Computed values

compound; space group; case; theory; remark; highest phonon wavenumber at q = 0 (without LO–TO splitting) [cm⁻¹]; observed
SnPb2STe2; #156; +1.6% isotropic strain within the (0001) plane; GGA-PBEsol; without LO-TO splitting; 171; -
C49 zirconium disilicide; -; -; PET-OMat-S (machine-learned potential); without LO-TO splitting; 422; -
SnPtPd2; #123; (001)-plane biaxial strain: -4.5%, cell clamped out of plane; GGA-PBEsol; without LO-TO splitting; 258; -
Ga3Mg; #221; -; GGA-PBEsol; without LO-TO splitting; 230; -
YRa2PO6; #225; -; BEEF-vdW; without LO-TO splitting; 669; -
Cu2SrO3; #59; -; MACE-MPA-0 (machine-learned potential); without LO-TO splitting; 563; -
Pt4Cu; #87; -0.8% isotropic strain within the (001) plane; HSE; without LO-TO splitting; 189; -
Al2Ga2SbAs3; Pmm2; -; GFN1-xTB (tight binding); without LO-TO splitting; 360; -
YCsSTe; #160; -; r²SCAN; without LO-TO splitting; 234; -
Y2BaO2; #139; -; r²SCAN; without LO-TO splitting; 498; -
Sb2S5; C2/c; -; r²SCAN; without LO-TO splitting; 358; -
CdZn4Se2Te3; R3m; +2% uniaxial strain along [1-100]; GGA-PBEsol; without LO-TO splitting; 222; -
2H-tungsten ditelluride; -; -1.6% [0001] uniaxial strain; rVV10; without LO-TO splitting; 232; -
IrCdAgH6; #216; using the NaCdIrH6 cell parameters; r²SCAN; without LO-TO splitting; 2123; -
NaCl-type magnesium telluride; -; +1.5% isotropic strain within the (111) plane; GGA-PBEsol; without LO-TO splitting; 147; unstrained MgTe (phase not stated): zone-centre TO phonon = 235 cm⁻¹ (300 K, Raman spectroscopy)
ZnNbZr; #107; -; N12; without LO-TO splitting; 202; -
indium phosphide; -; (110)-plane biaxial strain: +2%, cell clamped out of plane; GFN1-xTB (tight binding); without LO-TO splitting; 313; unstrained InP (zinc blende, F-43m): highest zone-centre phonon = 305 cm⁻¹ (single crystal, 300 K, Raman scattering)
In2SnF4; I4/mmm; on the lattice of In2PbF4; r²SCAN+rVV10; without LO-TO splitting; 328; -
Hf2PtS5Se; P3m1; -1% uniaxial strain along [1-100]; HSE06+D3(BJ); without LO-TO splitting; 358; -
AgNi5; #65; -; GGA-PBEsol; without LO-TO splitting; 277; -
NiCo5; #123; using the Rh5Ni cell parameters; r²SCAN; without LO-TO splitting; 190; -
rhombohedral BaBiO3; R-3; +2.25% biaxial strain in the (11-20) plane, other dimensions held; r²SCAN; "doubtful: the cells may differ in a second way, such as a distortion that only some of them made, so their differences needn't come from the stated change; without LO-TO splitting"; 485; unstrained BaBiO3 (monoclinic distorted perovskite, C2/m): highest zone-centre phonon = 570 cm⁻¹ (Raman scattering)
SrCa2Br6; #189; -; GGA-PBEsol; without LO-TO splitting; 175; -
InLuO3; #11; -; GGA-PBEsol; without LO-TO splitting; 609; -